compound  space group  system  theory  volume [Å3/atom]  measured
MoNbCN  #12  -  DFT (r2SCAN)  11  -
B1 indium arsenide  -  -  rSCAN  23  InAs (F-43m): volume = 27.79 Å³/atom (diffraction)
Hf₂Zr₂S₅Te₃  #6  -1.2% uniaxial strain parallel to [001]  r2SCAN+D3(BJ)  26  -
TiMo intermetallic  #59  -  DFT (PBEsol)  16  -
HfZrTi₄Mo₂C₆  #6  -  PET-OMat-S (machine-learned potential)  12  -
Hf₂ZrCo₃ intermetallic  #123  -  MACE-MPA-0 (machine-learned potential)  16  -
Cd₄Sb₂S  #139  -  hybrid DFT (HSE06)  28  -
AgNaIn2Te4  Pmm2  -  BEEF-vdW  38  -
lead zirconate  #11  -2.4% uniaxial strain parallel to [010]  PET-OMAD-S (machine-learned potential)  14  unstrained PbZrO3 (Pbam): volume = 14.25 Å³/atom (300 K, diffraction)
HfPdCdAl intermetallic  #216  -  MS-PBEl  18  -
BaSrCuO₂F₂  #63  -  hybrid DFT (HSE06)  16  -
IrCo₆Ni₅ intermetallic  #65  -  DFT (r2SCAN)  11  -
Pb₃SnS₂Se₂  #25  -  hybrid DFT (HSE06)  28  -
Ta6CuAu  P4/mmm  -  PET-OMAD-S (machine-learned potential)  17  -
sodium vanadium cobalt phosphide NaVCoP₂  #119  -  DFT (PBEsol)  14  -
C₂₄H₁₂Br₆  #2  -  rVV10  14  -
lithium lutetium platinum germanide LiLuPtGe  #216  -  MS1  16  -
Na₂H₄InO₄F  #129  -  DFT (r2SCAN)  12  -
copper(II) fluoride  #205  -  DFT (PBEsol)  10  CuF2 (P21/c): volume = 11.45 Å³/atom (diffraction)
LaScAl2O6  Imm2  -1.6% biaxial strain in the (001) plane  MACE-MPA-0 (machine-learned potential)  10  -
IrNi₃Cu₆Al₂ intermetallic  #156  -  BEEF-vdW  12  -
HgSiS  #156  -  rev-vdW-DF2  23  -
rubidium strontium cadmium antimonide Rb₂SrCdSb₂  #115  -  DFT (r2SCAN)  39  -
CoSnNi₆ intermetallic  #123  -  DFT (r2SCAN)  12  -